Calculated properties

r2SCAN predicts that Si2BAs [I-42d] has a vibrational free energy (50 K) of 71 meV/atom, a vibrational free energy (100 K) of 70 meV/atom, a vibrational free energy (200 K) of 63 meV/atom, a vibrational free energy (298 K) of 49 meV/atom, a vibrational free energy (600 K) of -30 meV/atom and a vibrational free energy (1000 K) of -190 meV/atom. r2SCAN with spin–orbit coupling gives TeSe3O [P1] (remark: The undoped crystal's own electrons and holes change the coefficient by 10 μV/K or more up to 10¹⁸ per cm³ at 900 K, and the second set's often at heavier doping and lower temperature too. Those values hang on the gap, and on giving electrons and holes the same relaxation time. r2SCAN usually makes a gap too narrow. HSE06 gives these bands a gap of 1.70 eV) a undoped Seebeck coefficient (600 K) of 334 μV/K and a undoped Seebeck coefficient (900 K) of 230 μV/K. r2SCAN predicts that YWB4 [Pbam] (at 300 K) has a median free path (heat carriers) of 240 nm, a median speed (heat carriers) of 4.3 km/s and a median lifetime (heat carriers) of 57 ps. r2SCAN+U predicts that pyrophanite (MnTiO3) [R-3] has an energy above hull of 0.0 meV/atom and a density of 4.59 g/cm³. Measurements on it find a density of 4.54 g/cm³ (pyrophanite). HSE06 with spin–orbit coupling gives CB electrons in Sn2BeMgP4 [I-4] a Seebeck coefficient at 600 K (doping 1e+18 per cm³) of -585 μV/K, a Seebeck coefficient at 600 K (doping 1e+19 per cm³) of -391 μV/K, a Seebeck coefficient at 600 K (doping 1e+20 per cm³) of -224 μV/K and a Seebeck coefficient at 600 K (doping 1e+21 per cm³) of -106 μV/K. r2SCAN gives Li3BS3 [Pnma] (at 600 K) a frequency below which heat is carried in 100 nm grains (50%) of 52 cm-1 and a frequency below which heat is carried in 100 nm grains (90%) of 129 cm-1. HSE06 with spin–orbit coupling gives CB electrons in BaZrP2O8 [P-3m1] a Seebeck coefficient at 900 K (doping 1e+18 per cm³) of -639 μV/K, a Seebeck coefficient at 900 K (doping 1e+19 per cm³) of -441 μV/K, a Seebeck coefficient at 900 K (doping 1e+20 per cm³) of -249 μV/K and a Seebeck coefficient at 900 K (doping 1e+21 per cm³) of -95 μV/K. r2SCAN predicts that SrCa2N2 [P-3m1] has a mean phonon frequency (Sr) of 104 cm-1, a mean phonon frequency (Ca) of 218 cm-1 and a mean phonon frequency (N) of 329 cm-1. r2SCAN with spin–orbit coupling predicts that holes in WMoSe4 [P-6m2] (remark: The undoped crystal's own electrons and holes change the coefficient by 10 μV/K or more up to 10¹⁸ per cm³ at 900 K, and the second set's often at heavier doping and lower temperature too. Those values hang on the gap, and on giving electrons and holes the same relaxation time. r2SCAN usually makes a gap too narrow. HSE06 gives these bands a gap of 1.27 eV) has a highest power factor over relaxation time (300 K) of 7.5 ×10¹⁰ W/(m K² s), a highest power factor over relaxation time (600 K) of 16 ×10¹⁰ W/(m K² s) and a highest power factor over relaxation time (900 K) of 25 ×10¹⁰ W/(m K² s). r2SCAN predicts that PbSr2F6 [Immm] has a highest phonon frequency of 370 cm-1, a highest longitudinal phonon frequency at gamma of 370 cm-1, a mean phonon frequency of 196 cm-1, a Debye temperature of the mean phonon frequency of 376 K, a widest phonon gap of 21 cm-1 and a zero point energy of 36.4 meV/atom. r2SCAN with spin–orbit coupling predicts that holes in Ba2Ca(BO3)2 [C2/m] has a highest power factor over relaxation time (300 K) of 14 ×10¹⁰ W/(m K² s), a highest power factor over relaxation time (600 K) of 26 ×10¹⁰ W/(m K² s) and a highest power factor over relaxation time (900 K) of 28 ×10¹⁰ W/(m K² s). r2SCAN gives AuLaSrS3 [Cmcm] (remark: has imaginary modes) a most imaginary phonon frequency of -26 cm-1 and a highest phonon frequency of 283 cm-1. HSE06 with spin–orbit coupling predicts that SrLiSb [Pnma] has a undoped carriers of each sign (600 K) of 1.4e+15 per cm³ and a undoped carriers of each sign (900 K) of 8.2e+16 per cm³. r2SCAN and HSE06 gives MgSbF6 [R-3] a static permittivity of 6.2. HSE06 gives DySBr [Pmmn] an electronic permittivity of 4.23, a refractive index of 2.06, a birefringence of 0.229, a reflectance below the gap of 0.120 and an electronic polarisability of 10.7 Å³ per formula unit. r2SCAN predicts that TaSiAs [P4/nmm] has a resistivity at 300 K (a) of 42 μΩ cm and a resistivity at 300 K (c) of 43 μΩ cm. In the lab, TaSiAs (P4/nmm) shows a resistivity of 310 μΩ cm (nanostructure, 620 nm, in the basal plane, 300 K, four-terminal resistance) and a resistivity of 154 μΩ cm (nanostructure, 255 nm, 300 K, four-terminal resistance). r2SCAN predicts that ZrAlSbO6 [P4_2nm] has an electron Frohlich coupling of 2.55, an electron polaron binding of 210 meV, an electron polaron mass of 1.6 m_e, a hole Frohlich coupling of 3.31, a hole polaron binding of 277 meV and a hole polaron mass of 3.6 m_e. PBEsol with spin–orbit coupling predicts that NiHf6Sb2 [P-62m] has a plasma energy of 3.2 eV, a root mean square Fermi speed of 0.36 ×10⁶ m/s, a states of both spins at Fermi level of 0.60 per eV per atom, an electron phonon coupling lambda of 0.33, a transport electron phonon coupling of 0.41 and a phonon energy below which half of the transport coupling lies of 12 meV. r2SCAN gives TaZr5Si4 [P4/m] a rms displacement along one axis at 298 K (Zr) of 0.059 Å, a rms displacement along one axis at 298 K (Ta) of 0.059 Å and a rms displacement along one axis at 298 K (Si) of 0.064 Å. HSE06 gives ZnKSb [P6_3/mmc] an electronic permittivity of 8.57, a refractive index of 2.93, a birefringence of 1.071, a reflectance below the gap of 0.241 and an electronic polarisability of 15.6 Å³ per formula unit. r2SCAN with spin–orbit coupling predicts that electrons in BaAg2SnSe2S2 [C2] (remark: The undoped crystal's own electrons and holes change the coefficient by 10 μV/K or more up to 10¹⁸ per cm³ at 900 K, and the second set's often at heavier doping and lower temperature too. Those values hang on the gap, and on giving electrons and holes the same relaxation time. r2SCAN usually makes a gap too narrow. HSE06 gives these bands a gap of 1.14 eV) has a Seebeck coefficient at 300 K (doping 1e+18 per cm³) of -340 μV/K, a Seebeck coefficient at 300 K (doping 1e+19 per cm³) of -158 μV/K and a Seebeck coefficient at 300 K (doping 1e+20 per cm³) of -44 μV/K. r2SCAN predicts that Sr6YRhB6O18 [R-3] (at 600 K) has a cubic forces at classical thermal displacements percent of harmonic of 19, a four phonon percent of heat carrying phonons scattering of 18 and a tunnelling percent of conductivity of 40. r2SCAN predicts that GaAgSeS [I2_12_12_1] (at 300 K) has a frequency below which heat is carried (50%) of 43 cm-1 and a frequency below which heat is carried (90%) of 223 cm-1. r2SCAN gives MnP-type PtSi (remark: has imaginary modes) a most imaginary phonon frequency of -29 cm-1 and a highest phonon frequency of 420 cm-1.